Simulation summary

CsF6LuZn (P312), in the CsScZnF6 lattice by DD-r2SCANH => calculated VBM–CBM gap 11.22 eV
Hg6S5Se (C222) by TASK => calculated VBM–CBM gap 0.19 eV
beta-silver(I) molybdate by PBE0 => calculated VBM–CBM gap 4.37 eV; vs observed: optical gap 3.38 eV (the highest of five samples, the lowest being 3.30 eV, at an unstated temperature, by diffuse reflectance, on a powder)
Ag2AlCuSe4 (I-4), +3.6% uniaxial strain parallel to [001] by HSE06 => calculated VBM–CBM gap 0.00 eV
O4SnTi (I-4m2) by evGW@r2SCAN => calculated VBM–CBM gap 5.25 eV
Al6Co2Cu3Ni (Pm), +3% uniaxial strain parallel to [001] by PBEsol => calculated VBM–CBM gap 0.00 eV
C8H6N2O2Se4 (P-1), +1.6% biaxial strain in the (100) plane by HSE06+D3(BJ) => calculated VBM–CBM gap 1.32 eV
Bi2O2Te (I4/mmm), -0.5% uniaxial strain along [110] by HSE06 => calculated VBM–CBM gap 0.29 eV
C8MoNbSi2Ti4 (Pm) by HSEsol => calculated VBM–CBM gap 0.00 eV
C4Si2TiW (P3m1), P3m1-ordered, unlike-pair fraction 40% by HSE06 => calculated VBM–CBM gap 0.00 eV
C30H20 (P-1), at a pressure of 2 GPa by HISS => calculated VBM–CBM gap 2.21 eV
BiInSnTe4, ultrathin sheet, uniaxially strained by +3% along a shortest lattice vector by HSEsol => calculated VBM–CBM gap 0.76 eV
La4P2SbTe (P2/m) by PBEsol => calculated VBM–CBM gap 0.00 eV
Ba3W2O9 (R-3m), at 1.5 GPa by HSE06 => calculated VBM–CBM gap 4.18 eV
HgPb2SeTe2 (I4/mmm) by HSE06 => calculated VBM–CBM gap 0.00 eV
ScIn3S6 (R-3) by HSE06 => calculated VBM–CBM gap 2.19 eV